Relaxed structures from a DFT study of C on Zn's site in ZnS (F-43m)

They can include metastable forms and reference structures, such as a clean host or a free molecule. Learned potentials proposed many of the starting structures, and made any amorphous part.

A periodic cell (CS27Zn26, charge +1, net moment 1 μB), relaxed in HSE06:
54
Lattice="-8.0852 0 8.0852 0 8.0852 8.0852 -8.0852 8.0852 0" pbc="T T T"
Zn -2.704 2.713 0.112
Zn -5.407 5.429 0.083
Zn -5.36 2.741 2.652
Zn -0.111 2.712 2.701
Zn -5.409 8.002 2.664
S -4.007 4.073 4.01
S -6.762 6.726 4.018
S -9.44 9.404 4.022
Zn -5.358 0.1 5.358
Zn -8.006 2.704 5.382
Zn -2.649 2.74 5.358
Zn -5.358 5.433 5.354
Zn -0.088 5.423 5.402
Zn -2.673 7.995 5.402
Zn -8.072 8.097 5.379
Zn -5.404 10.77 5.401
S -6.708 4.086 6.707
S -9.428 6.739 6.713
S -6.739 9.427 6.741
S -12.072 9.467 6.705
S -4.021 6.724 6.763
S -9.434 12.157 6.762
C -7.712 0.338 7.719
Zn -5.377 2.71 7.999
Zn -8.045 5.444 8.043
Zn -10.729 8.13 8.046
Zn -5.381 8.095 8.074
Zn -8.073 10.799 8.073
Zn -10.795 13.471 8.191
S -14.983 9.259 9.071
S -9.399 4.083 9.4
S -6.715 6.738 9.43
S -12.088 6.776 9.396
S -4.025 9.405 9.444
S -9.427 9.461 9.428
S -6.76 12.157 9.436
S -12.197 12.056 9.465
S -9.459 14.791 9.46
Zn -8.047 8.131 10.729
Zn -10.763 5.423 10.759
Zn -5.416 5.377 10.795
Zn -10.801 10.759 10.8
Zn -8.192 13.468 10.795
Zn -10.785 16.069 10.782
S -9.397 6.774 12.088
S -12.147 9.38 12.147
S -6.706 9.466 12.076
S -14.869 12.113 12.151
S -9.465 12.054 12.2
S -12.187 14.791 12.188
Zn -10.797 13.462 13.501
S -12.152 12.112 14.869
S -9.073 9.252 14.994
S -14.961 15.177 14.965

A periodic cell (CS27Zn26), relaxed in HSE06 with forces of up to 0.14 eV/Å left:
54
Lattice="-8.0852 0 8.0852 0 8.0852 8.0852 -8.0852 8.0852 0" pbc="T T T"
Zn -2.52 2.544 0.352
Zn -5.374 2.71 2.686
Zn -0.121 2.777 2.773
Zn -2.746 5.508 2.796
Zn -5.163 7.823 2.974
S -6.824 6.738 4.035
S -9.507 9.409 4.049
S -4.076 4.077 4.072
Zn -7.896 2.792 5.181
Zn -2.736 2.697 5.41
Zn -5.4 5.462 5.397
Zn -8.13 8.136 5.411
Zn -2.669 8.086 5.484
Zn -5.362 10.774 5.506
Zn -8.023 13.459 5.486
S -6.793 4.126 6.693
S -9.471 6.744 6.734
S -12.185 9.384 6.711
S -4.036 6.744 6.778
S -6.748 9.399 6.785
S -9.473 12.103 6.763
Zn -5.468 2.695 7.922
C -8.882 1.522 8.039
Zn -5.36 13.36 8.008
Zn -8.134 5.453 8.116
Zn -10.807 8.109 8.084
Zn -5.394 8.079 8.135
Zn -8.099 10.789 8.098
Zn -10.801 13.436 8.172
S -7.432 1.579 8.949
S -12.173 6.734 9.41
S -9.426 9.391 9.439
S -12.24 11.995 9.417
S -6.732 12.106 9.439
S -9.468 14.827 9.37
S -6.726 6.701 9.465
S -4.063 9.357 9.538
S -9.474 4.227 9.569
Zn -10.787 10.747 10.745
Zn -8.166 13.504 10.658
Zn -8.078 8.06 10.799
Zn -13.492 13.406 10.815
Zn -10.781 16.01 10.801
S -6.64 9.367 12.083
S -9.445 12.092 12.095
S -9.399 6.747 12.216
S -12.102 9.425 12.19
S -14.805 12.037 12.177
S -12.125 14.693 12.178
Zn -10.788 13.37 13.543
Zn -13.527 16.006 13.519
S -8.795 9.023 14.55
S -14.793 14.737 14.908
S -11.946 11.917 14.962

A periodic cell (CS27Zn26, charge -1, net moment 1 μB), relaxed in HSE06 with forces of up to 0.11 eV/Å left:
54
Lattice="-8.0852 0 8.0852 0 8.0852 8.0852 -8.0852 8.0852 0" pbc="T T T"
Zn -2.388 2.548 0.398
Zn -5.375 2.698 2.686
Zn -5.512 8 2.664
Zn -0.049 2.794 2.758
Zn -2.778 5.57 2.81
S -6.857 6.732 4.018
S -9.494 9.451 4.04
S -4.08 4.085 4.06
Zn -2.747 2.711 5.409
Zn -5.432 5.462 5.376
Zn -8.147 8.134 5.394
Zn -2.668 8.111 5.497
Zn -5.311 10.752 5.475
S -6.829 4.114 6.672
S -9.473 6.743 6.739
S -12.209 9.432 6.73
S -9.46 12.115 6.746
S -4.056 6.738 6.766
S -6.747 9.409 6.763
Zn -5.557 2.699 8.001
C -8.816 1.49 8.147
Zn -8.126 5.438 8.116
Zn -10.836 8.115 8.069
Zn -5.38 8.101 8.127
Zn -8.101 10.79 8.092
Zn -10.8 13.445 8.156
S -15.356 9.554 9.096
S -12.204 6.759 9.404
S -9.442 9.395 9.43
S -12.231 12.019 9.408
S -6.721 12.1 9.427
S -9.45 14.789 9.382
S -6.71 6.713 9.455
S -4.032 9.381 9.522
S -9.452 4.28 9.632
Zn -8.187 13.45 10.688
Zn -8.072 8.074 10.79
Zn -10.832 10.731 10.764
Zn -13.472 13.422 10.817
Zn -10.743 16.033 10.776
S -12.185 9.352 12.102
S -6.639 9.366 12.085
S -9.452 12.044 12.11
S -9.399 6.776 12.214
S -14.781 12.065 12.202
S -12.09 14.716 12.167
Zn -8.011 10.738 13.369
Zn -10.779 13.354 13.536
Zn -13.502 16.025 13.516
Zn -16.099 13.502 13.57
S -8.785 8.938 14.626
S -14.723 14.71 14.905
S -11.895 11.873 14.963
Zn -13.384 13.325 16.077

A periodic cell (CS27Zn26, charge -2), relaxed in HSE06:
54
Lattice="-8.0852 0 8.0852 0 8.0852 8.0852 -8.0852 8.0852 0" pbc="T T T"
S -6.731 6.815 3.922
S -4.032 4.078 3.993
S -9.469 9.431 3.973
Zn -2.77 2.645 5.348
Zn -5.236 5.645 5.265
Zn -8.097 8.118 5.32
Zn -8.07 13.31 5.308
Zn -7.787 2.804 5.753
Zn -6.294 0.368 6.188
S -9.443 6.771 6.691
S -6.725 9.39 6.725
S -12.242 9.453 6.735
S -9.487 12.039 6.707
S -6.48 4.421 6.757
S -3.907 6.818 6.755
C -7.732 1.432 7.255
Zn -10.835 8.121 8.009
Zn -5.368 13.286 8.012
Zn -5.246 2.946 8.081
Zn -8.06 5.504 8.07
Zn -5.354 8.081 8.105
Zn -2.655 10.577 8.066
Zn -8.088 10.766 8.072
Zn -10.619 13.551 8.144
S -15.065 9.672 8.933
S -9.494 4.092 9.294
S -12.185 6.707 9.311
S -9.439 9.392 9.416
S -6.696 6.743 9.484
S -4.03 9.355 9.521
S -6.724 12.023 9.477
S -11.993 12.179 9.529
S -9.324 14.756 9.563
Zn -13.659 8.13 10.435
Zn -8.199 2.7 10.615
Zn -10.805 5.43 10.695
Zn -8.044 8.117 10.804
Zn -5.386 10.698 10.831
Zn -10.8 15.938 10.839
Zn -10.693 10.758 10.865
Zn -8.127 13.345 10.855
Zn -13.397 13.507 10.878
S -12.137 9.312 12.014
S -14.821 11.972 11.993
S -9.393 6.676 12.076
S -6.762 9.443 12.175
S -12.191 14.828 12.284
S -9.329 11.969 12.353
Zn -13.448 10.691 13.395
Zn -10.807 13.436 13.436
Zn -10.601 8.118 13.465
S -12.059 11.941 14.789
S -14.907 14.441 14.86
S -9.402 8.868 15.355

A periodic cell (CS27Zn26, charge -4), relaxed in HSE06:
54
Lattice="-8.0852 0 8.0852 0 8.0852 8.0852 -8.0852 8.0852 0" pbc="T T T"
Zn -1.65 0.399 2.031
Zn -5.527 8.08 2.675
Zn -2.848 5.506 2.778
S -4.097 4.036 4.096
S -6.781 6.681 4.063
S -9.416 9.485 4.146
Zn -5.44 10.744 5.323
Zn -8.08 13.401 5.347
Zn -8.102 8.095 5.396
Zn -10.832 10.726 5.41
Zn -5.416 5.406 5.519
S -6.798 3.975 6.694
S -9.456 6.703 6.701
S -3.939 6.791 6.66
S -12.154 9.328 6.666
S -9.453 12.05 6.725
S -6.699 9.386 6.777
S -8.977 1.467 7.629
Zn -5.499 2.554 8.011
Zn -8.071 5.355 8.038
Zn -10.783 2.781 8.063
Zn -2.775 5.349 8.056
Zn -10.813 8.045 8.06
Zn -5.223 8.069 8.099
Zn -8.091 10.752 8.095
S -14.694 8.87 8.952
C -8.208 1.495 9.264
S -9.358 14.504 9.328
S -9.642 4.333 9.414
S -12.216 6.729 9.396
S -6.699 6.721 9.376
S -9.454 9.377 9.435
S -12.219 12.014 9.353
S -6.668 12.021 9.445
S -3.894 9.392 9.475
Zn -8.25 2.895 10.621
Zn -8.064 8.017 10.784
Zn -5.319 10.662 10.805
Zn -10.855 10.766 10.784
Zn -8.103 13.363 10.786
Zn -13.424 13.468 10.772
S -14.852 12.072 12.015
S -12.057 14.821 11.992
S -9.434 6.679 12.115
S -12.244 9.38 12.06
S -6.723 9.357 12.123
S -9.447 12.045 12.136
Zn -10.331 8.529 13.436
Zn -10.832 13.474 13.358
Zn -13.485 15.95 13.394
Zn -8.552 10.254 13.468
S -12.157 12.089 14.748
S -14.879 14.724 14.72
Zn -13.565 13.475 16.075

A periodic cell (CS27Zn26, charge -3, net moment 1 μB), relaxed in HSE06:
54
Lattice="-8.0852 0 8.0852 0 8.0852 8.0852 -8.0852 8.0852 0" pbc="T T T"
Zn -2.632 2.715 0.193
Zn -0.085 2.672 2.639
Zn -5.374 2.712 2.714
Zn -8.087 5.507 2.675
Zn -2.774 5.477 2.809
S -6.671 6.852 3.964
S -4.086 4.06 4.122
S -9.487 9.425 4.096
Zn -7.928 2.73 5.339
Zn -10.737 5.332 5.422
Zn -5.506 5.446 5.426
Zn -8.061 8.073 5.351
Zn -2.671 8.062 5.449
Zn -5.352 10.753 5.432
Zn -8.001 13.445 5.443
Zn -10.851 10.753 5.465
S -9.389 6.714 6.747
S -6.668 3.99 6.805
S -4.04 6.725 6.779
S -12.168 9.372 6.791
S -6.745 9.413 6.779
S -9.448 12.099 6.76
C -9.17 1.625 7.871
Zn -8.064 5.306 8.086
Zn -10.794 8.03 8.097
Zn -5.374 8.082 8.135
Zn -8.099 10.784 8.13
Zn -10.783 13.456 8.183
Zn -13.536 10.178 8.651
S -7.771 1.401 8.862
S -12.148 12.049 9.441
S -9.447 14.805 9.411
S -12.132 6.703 9.455
S -6.716 6.686 9.457
S -9.436 9.396 9.469
S -4.067 9.408 9.519
S -6.733 12.12 9.464
S -9.487 4.233 9.585
Zn -13.454 8.503 10.452
Zn -8.064 8.053 10.805
Zn -10.781 10.797 10.847
Zn -13.447 13.396 10.804
Zn -10.741 16.082 10.772
S -6.631 9.369 12.087
S -14.825 12.012 12.118
S -9.352 12.127 12.137
S -9.388 6.694 12.172
S -12.051 9.423 12.241
S -12.105 14.742 12.162
Zn -13.493 16.056 13.549
S -8.873 8.97 14.421
S -12.036 12.034 14.883
S -14.759 14.706 14.866
Zn -13.424 13.434 16.155

A periodic cell (CS27Zn26, charge +2), relaxed in DD-RSH-CAM:
54
Lattice="-8.0852 0 8.0852 0 8.0852 8.0852 -8.0852 8.0852 0" pbc="T T T"
Zn -2.753 2.766 0.148
Zn -5.367 5.391 0.129
Zn -5.356 2.73 2.655
Zn -5.356 7.96 2.714
Zn -0.149 2.765 2.751
S -4.015 4.062 4.017
S -6.764 6.719 4.023
S -9.444 9.397 4.025
Zn -5.31 0.127 5.311
Zn -7.963 2.764 5.317
Zn -2.725 7.957 5.346
Zn -2.653 2.731 5.357
Zn -10.792 5.385 5.427
Zn -5.356 5.427 5.357
Zn -0.134 5.388 5.363
Zn -8.067 8.097 5.38
Zn -5.42 10.763 5.417
S -6.718 4.078 6.719
S -9.423 6.743 6.709
S -12.077 9.448 6.719
S -6.746 9.421 6.747
S -4.023 6.72 6.767
S -9.443 12.147 6.766
C -7.696 0.373 7.696
Zn -5.318 2.763 7.963
Zn -8.047 5.46 8.047
Zn -10.706 8.122 8.052
Zn -5.382 8.097 8.069
Zn -8.069 10.796 8.071
Zn -10.786 13.472 8.187
S -15.034 9.215 9.054
S -9.396 4.098 9.395
S -6.71 6.743 9.424
S -12.072 6.779 9.397
S -4.023 9.397 9.446
S -9.423 9.465 9.423
S -6.763 12.147 9.445
S -9.432 14.806 9.436
S -12.189 12.065 9.482
Zn -8.052 8.123 10.707
Zn -10.768 5.412 10.765
Zn -5.429 5.384 10.791
Zn -10.792 10.746 10.79
Zn -8.185 13.469 10.788
Zn -10.775 16.067 10.774
S -9.399 6.779 12.07
S -12.153 9.397 12.148
S -6.717 9.449 12.08
S -14.864 12.123 12.16
S -9.483 12.064 12.19
S -12.18 14.776 12.18
S -12.161 12.122 14.861
S -9.056 9.211 15.039
S -15.016 15.19 15.017

A periodic cell (CS27Zn26, charge +1, net moment 1 μB), relaxed in DD-RSH-CAM with forces of up to 0.10 eV/Å left:
54
Lattice="-8.0852 0 8.0852 0 8.0852 8.0852 -8.0852 8.0852 0" pbc="T T T"
Zn -2.692 2.701 0.101
Zn -5.415 5.438 0.074
Zn -5.36 2.74 2.65
Zn -0.098 2.701 2.689
Zn -5.418 8.011 2.655
S -4.005 4.075 4.008
S -6.763 6.727 4.013
S -9.44 9.404 4.017
Zn -5.364 0.098 5.364
Zn -8.01 2.695 5.391
Zn -2.646 2.739 5.358
Zn -5.358 5.435 5.354
Zn -0.078 5.433 5.41
Zn -2.664 8.004 5.411
Zn -8.072 8.096 5.377
Zn -5.402 10.77 5.4
S -6.708 4.086 6.706
S -9.429 6.739 6.711
S -6.739 9.428 6.741
S -12.072 9.468 6.706
S -4.016 6.724 6.764
S -9.434 12.163 6.762
C -7.724 0.33 7.731
Zn -5.385 2.702 8.003
Zn -8.044 5.443 8.042
Zn -10.728 8.13 8.046
Zn -5.379 8.095 8.073
Zn -8.073 10.801 8.073
Zn -10.789 13.473 8.197
S -14.996 9.251 9.075
S -9.396 4.081 9.397
S -6.713 6.738 9.431
S -12.091 6.779 9.394
S -4.02 9.405 9.443
S -9.428 9.464 9.428
S -6.761 12.163 9.435
S -9.435 14.815 9.436
S -12.2 12.053 9.464
Zn -8.047 8.131 10.729
Zn -10.759 5.425 10.756
Zn -10.803 10.755 10.803
Zn -13.504 13.459 10.797
Zn -8.197 13.471 10.79
Zn -10.78 16.063 10.778
S -9.394 6.777 12.09
S -12.149 9.373 12.148
S -6.707 9.468 12.076
S -14.875 12.113 12.152
S -9.464 12.051 12.203
S -12.19 14.791 12.191
Zn -10.799 13.458 13.503
S -12.153 12.111 14.875
S -9.078 9.242 15.006
S -14.973 15.178 14.975

A periodic cell (CS27Zn26), relaxed in DD-RSH-CAM with forces of up to 0.10 eV/Å left:
54
Lattice="-8.0852 0 8.0852 0 8.0852 8.0852 -8.0852 8.0852 0" pbc="T T T"
Zn -2.511 2.541 0.35
Zn -5.362 2.708 2.684
Zn -0.11 2.776 2.775
Zn -2.751 5.511 2.795
Zn -5.206 7.859 2.936
S -6.835 6.748 4.031
S -9.501 9.415 4.046
S -4.082 4.082 4.074
Zn -7.907 2.791 5.186
Zn -2.743 2.692 5.401
Zn -5.408 5.47 5.395
Zn -8.137 8.134 5.413
Zn -2.668 8.095 5.492
Zn -5.357 10.773 5.502
Zn -8.034 13.471 5.497
S -6.794 4.129 6.694
S -9.473 6.738 6.735
S -12.185 9.388 6.711
S -4.047 6.754 6.78
S -6.751 9.406 6.775
S -9.474 12.088 6.756
Zn -5.479 2.682 7.927
Zn -5.345 13.348 8.023
C -8.855 1.492 8.064
Zn -8.131 5.447 8.115
Zn -10.804 8.111 8.079
Zn -5.409 8.08 8.136
Zn -8.103 10.781 8.103
Zn -10.798 13.439 8.158
S -15.494 9.622 8.972
S -9.468 14.855 9.349
S -12.169 6.749 9.408
S -9.434 9.392 9.446
S -12.238 12.001 9.403
S -6.735 12.098 9.446
S -6.726 6.693 9.471
S -4.059 9.346 9.532
S -9.466 4.228 9.572
Zn -8.168 13.518 10.644
Zn -10.794 10.753 10.744
Zn -8.075 8.062 10.797
Zn -13.494 13.393 10.814
Zn -10.78 16.009 10.81
S -6.64 9.374 12.08
S -9.442 12.102 12.079
S -9.402 6.757 12.21
S -12.105 9.423 12.182
S -14.813 12.049 12.197
S -12.131 14.685 12.179
Zn -10.783 13.364 13.539
Zn -13.529 16.01 13.519
S -8.769 9.002 14.578
S -14.78 14.733 14.923
S -11.934 11.908 14.961

A periodic cell (CS27Zn26, charge -1, net moment 1 μB), relaxed in DD-RSH-CAM:
54
Lattice="-8.0852 0 8.0852 0 8.0852 8.0852 -8.0852 8.0852 0" pbc="T T T"
Zn -2.388 2.557 0.392
Zn -5.546 8.023 2.627
Zn -5.361 2.698 2.685
Zn -0.045 2.796 2.766
Zn -2.78 5.568 2.813
S -6.856 6.739 4.008
S -9.49 9.443 4.039
S -4.09 4.096 4.069
Zn -2.748 2.709 5.396
Zn -5.443 5.468 5.382
Zn -8.145 8.126 5.395
Zn -2.666 8.122 5.499
Zn -5.313 10.748 5.47
Zn -8.022 13.508 5.497
S -6.834 4.107 6.675
S -9.483 6.749 6.74
S -12.2 9.436 6.724
S -9.467 12.107 6.743
S -4.059 6.745 6.765
S -6.748 9.409 6.76
Zn -5.558 2.688 8
Zn -8.125 5.441 8.108
Zn -10.839 8.117 8.074
Zn -5.388 8.096 8.128
Zn -8.101 10.789 8.091
C -8.806 1.48 8.168
Zn -10.798 13.45 8.152
S -15.348 9.544 9.11
S -12.207 6.763 9.409
S -9.441 9.4 9.431
S -12.23 12.021 9.4
S -6.723 12.092 9.437
S -9.438 14.808 9.364
S -6.714 6.708 9.461
S -4.03 9.373 9.511
S -9.439 4.288 9.631
Zn -8.188 13.455 10.683
Zn -8.072 8.075 10.789
Zn -10.842 10.723 10.761
Zn -13.467 13.422 10.816
Zn -10.741 16.031 10.775
S -12.2 9.341 12.093
S -6.639 9.375 12.077
S -9.454 12.038 12.099
S -9.399 6.78 12.211
S -14.778 12.082 12.214
S -12.092 14.716 12.175
Zn -8.023 10.727 13.378
Zn -10.77 13.352 13.53
Zn -13.507 16.033 13.517
S -8.776 8.92 14.653
S -14.708 14.705 14.918
S -11.882 11.863 14.954
Zn -13.371 13.308 16.091

A periodic cell (CS27Zn26, charge -2), relaxed in DD-RSH-CAM:
54
Lattice="-8.0852 0 8.0852 0 8.0852 8.0852 -8.0852 8.0852 0" pbc="T T T"
S -6.729 6.82 3.916
S -4.03 4.083 3.99
S -9.471 9.435 3.974
Zn -2.78 2.638 5.345
Zn -5.224 5.658 5.259
Zn -8.094 8.119 5.317
Zn -8.075 13.299 5.306
Zn -7.793 2.804 5.757
Zn -6.283 0.345 6.187
S -9.44 6.774 6.689
S -6.726 9.391 6.728
S -12.247 9.452 6.737
S -9.499 12.033 6.705
S -6.475 4.432 6.751
S -3.895 6.833 6.753
C -7.717 1.425 7.258
Zn -10.836 8.119 8.008
Zn -5.363 13.274 8.016
Zn -5.246 2.953 8.084
Zn -8.06 5.5 8.071
Zn -5.354 8.078 8.105
Zn -2.642 10.561 8.056
Zn -8.088 10.769 8.07
Zn -10.603 13.566 8.141
S -15.062 9.664 8.933
S -9.498 4.09 9.285
S -12.192 6.71 9.309
S -9.44 9.392 9.412
S -6.697 6.744 9.485
S -4.029 9.359 9.521
S -6.722 12.017 9.484
S -11.982 12.197 9.535
S -9.309 14.772 9.571
Zn -13.68 8.138 10.414
Zn -8.203 2.694 10.609
Zn -10.806 5.432 10.69
Zn -8.046 8.117 10.804
Zn -5.385 10.694 10.841
Zn -10.806 15.941 10.845
Zn -10.695 10.755 10.863
Zn -8.122 13.34 10.863
Zn -13.399 13.515 10.887
S -12.148 9.301 11.997
S -14.82 11.967 11.986
S -9.392 6.673 12.074
S -6.77 9.443 12.185
S -12.214 14.854 12.307
S -9.34 11.97 12.36
Zn -13.449 10.682 13.39
Zn -10.818 13.447 13.442
Zn -10.591 8.134 13.456
S -12.054 11.929 14.784
S -14.931 14.427 14.885
S -9.374 8.847 15.355

A periodic cell (CS27Zn26, charge -3, net moment 1 μB), relaxed in DD-RSH-CAM:
54
Lattice="-8.0852 0 8.0852 0 8.0852 8.0852 -8.0852 8.0852 0" pbc="T T T"
Zn -2.629 2.712 0.193
Zn -0.067 2.661 2.637
Zn -5.369 2.714 2.714
Zn -8.084 5.513 2.665
Zn -2.779 5.479 2.811
S -6.666 6.857 3.963
S -4.087 4.063 4.125
S -9.484 9.427 4.094
Zn -7.927 2.725 5.345
Zn -10.734 5.334 5.42
Zn -5.505 5.444 5.43
Zn -8.061 8.075 5.353
Zn -5.354 10.752 5.434
Zn -2.671 8.059 5.451
Zn -10.853 10.752 5.464
S -6.655 3.978 6.817
S -9.385 6.711 6.751
S -4.042 6.726 6.78
S -12.174 9.378 6.792
S -6.748 9.416 6.783
S -9.449 12.1 6.754
C -9.163 1.61 7.864
Zn -8.061 5.296 8.091
Zn -10.8 8.03 8.098
Zn -5.377 8.081 8.136
Zn -8.106 10.783 8.13
Zn -10.776 13.46 8.178
Zn -13.552 10.21 8.627
S -7.767 1.384 8.855
S -12.144 12.056 9.437
S -9.433 14.823 9.391
S -12.143 6.713 9.463
S -6.72 6.689 9.456
S -9.442 9.397 9.469
S -4.065 9.407 9.515
S -6.735 12.115 9.465
S -9.484 4.227 9.591
Zn -13.489 8.501 10.461
Zn -8.069 8.052 10.806
Zn -10.787 10.793 10.848
Zn -13.447 13.399 10.802
Zn -10.735 16.082 10.767
S -6.63 9.369 12.081
S -14.82 12.019 12.123
S -9.346 12.131 12.133
S -9.388 6.692 12.173
S -12.06 9.416 12.24
S -12.105 14.746 12.162
Zn -16.083 13.45 13.535
Zn -13.5 16.057 13.553
S -8.861 8.95 14.422
S -12.033 12.035 14.879
S -14.762 14.712 14.886
Zn -13.421 13.428 16.162

A periodic cell (CS27Zn26, charge -4), relaxed in DD-RSH-CAM with forces of up to 0.11 eV/Å left:
54
Lattice="-8.0852 0 8.0852 0 8.0852 8.0852 -8.0852 8.0852 0" pbc="T T T"
Zn -1.656 0.388 2.029
Zn -5.528 8.081 2.681
Zn -2.856 5.51 2.783
S -4.103 4.039 4.098
S -6.786 6.681 4.064
S -9.411 9.488 4.142
Zn -5.442 10.742 5.325
Zn -8.087 13.393 5.345
Zn -8.1 8.096 5.401
Zn -10.836 10.726 5.405
Zn -5.422 5.405 5.518
S -3.934 6.799 6.648
S -6.809 3.96 6.682
S -9.456 6.708 6.705
S -12.151 9.328 6.669
S -9.455 12.042 6.725
S -6.699 9.389 6.785
S -8.972 1.45 7.633
Zn -5.514 2.539 8.014
Zn -10.784 2.777 8.048
Zn -8.074 5.344 8.035
Zn -2.776 5.344 8.051
Zn -10.811 8.046 8.068
Zn -5.221 8.069 8.1
Zn -8.092 10.753 8.104
S -14.705 8.844 8.95
C -8.204 1.487 9.257
S -12.226 12.008 9.349
S -9.335 14.5 9.302
S -9.651 4.333 9.414
S -12.221 6.732 9.397
S -6.702 6.72 9.37
S -9.454 9.379 9.441
S -6.655 12.017 9.445
S -3.886 9.391 9.474
Zn -8.254 2.891 10.622
Zn -8.067 8.017 10.793
Zn -5.311 10.656 10.808
Zn -10.854 10.762 10.793
Zn -8.094 13.358 10.78
Zn -13.412 13.479 10.768
S -14.841 12.08 12.011
S -12.033 14.849 11.973
S -9.442 6.685 12.125
S -12.239 9.371 12.075
S -6.724 9.367 12.127
S -9.444 12.051 12.136
Zn -10.828 13.486 13.353
Zn -13.478 15.955 13.39
Zn -10.344 8.515 13.477
Zn -8.534 10.276 13.485
S -12.166 12.105 14.738
S -14.891 14.736 14.709
Zn -13.576 13.486 16.073

A periodic cell (CS27Zn26, charge +1, net moment 1 μB), relaxed in HSE06:
54
Lattice="-8.0852 0 8.0852 0 8.0852 8.0852 -8.0852 8.0852 0" pbc="T T T"
Zn -2.711 2.712 0.073
C -0.369 0.341 0.377
Zn -2.735 0.095 2.735
Zn -5.435 2.74 2.728
Zn -0.078 2.716 2.715
Zn -7.995 5.429 2.677
Zn -2.73 5.436 2.727
Zn -5.422 7.998 2.675
S -4.07 4.071 4.069
S -6.771 6.773 4.087
S -9.471 9.474 4.091
Zn -7.977 2.71 5.381
Zn -2.733 2.742 5.436
Zn -10.751 5.382 5.381
Zn -5.407 5.416 5.407
Zn -2.68 7.997 5.411
Zn -8.127 8.134 5.435
Zn -5.377 10.754 5.376
S -9.45 6.746 6.747
S -12.15 9.402 6.726
S -6.748 9.454 6.749
S -9.406 12.156 6.729
S -6.777 4.083 6.772
S -4.084 6.777 6.77
Zn -5.384 2.713 7.974
Zn -2.684 5.423 7.991
Zn -8.132 5.439 8.131
Zn -10.797 8.094 8.098
Zn -5.436 8.135 8.127
Zn -8.095 10.805 8.096
S -15.185 9.263 9.268
S -9.296 15.18 9.296
S -12.156 6.718 9.406
S -9.421 9.419 9.42
S -12.102 12.114 9.394
S -6.725 12.158 9.406
S -9.468 4.075 9.467
S -6.747 6.746 9.451
S -4.086 9.473 9.468
Zn -5.381 5.382 10.748
Zn -8.099 8.096 10.795
Zn -10.762 10.762 10.764
S -12.115 9.384 12.111
S -6.722 9.4 12.15
S -14.781 12.06 12.064
S -9.392 12.119 12.104
S -12.071 14.777 12.071
S -9.403 6.716 12.154
Zn -16.06 13.469 13.462
Zn -13.469 16.064 13.469
S -12.063 12.059 14.783
S -14.791 14.79 14.79
S -9.263 9.257 15.189
Zn -13.462 13.468 16.058

A periodic cell (CS27Zn26, charge -1, atomic moments summing to 0.5 μB), relaxed in r2SCAN:
54
Lattice="-8.0852 0 8.0852 0 8.0852 8.0852 -8.0852 8.0852 0" pbc="T T T"
Zn -5.4 2.694 2.709
S -4.026 4.083 4.002
S -6.765 6.757 3.969
S -9.441 9.43 3.961
Zn -2.677 2.712 5.336
Zn -5.279 5.565 5.307
Zn -8.098 8.118 5.336
Zn -5.404 10.734 5.34
Zn -7.685 2.556 5.691
S -6.54 4.28 6.721
S -9.431 6.745 6.697
S -12.13 9.449 6.673
S -6.74 9.399 6.729
S -9.429 12.111 6.716
S -3.964 6.77 6.772
C -8.022 1.501 7.348
Zn -5.324 2.795 8.035
Zn -8.056 5.443 8.045
Zn -10.779 8.135 8.024
Zn -5.478 13.447 7.981
Zn -5.383 8.078 8.095
Zn -8.081 10.788 8.074
Zn -2.804 10.738 8.162
Zn -10.695 13.499 8.161
S -15.151 9.562 8.899
S -9.497 4.111 9.343
S -12.155 6.732 9.315
S -9.406 9.403 9.424
S -6.742 12.098 9.45
S -6.713 6.714 9.46
S -4.089 9.366 9.531
S -12.054 12.059 9.477
S -9.367 14.704 9.541
Zn -8.166 2.702 10.616
Zn -10.794 5.463 10.735
Zn -13.501 8.008 10.666
Zn -8.04 8.101 10.791
Zn -13.436 13.422 10.78
Zn -10.748 16.027 10.758
Zn -10.69 10.751 10.86
Zn -8.178 13.328 10.872
S -14.844 12.023 12.026
S -9.4 6.732 12.112
S -12.144 9.357 12.079
S -6.649 9.382 12.14
S -12.09 14.711 12.165
S -9.296 11.879 12.36
Zn -10.674 8.098 13.501
Zn -16.103 13.437 13.458
Zn -10.72 13.357 13.479
Zn -13.478 16.032 13.506
S -12.142 12.043 14.804
S -14.863 14.777 14.792
S -9.633 8.954 15.452
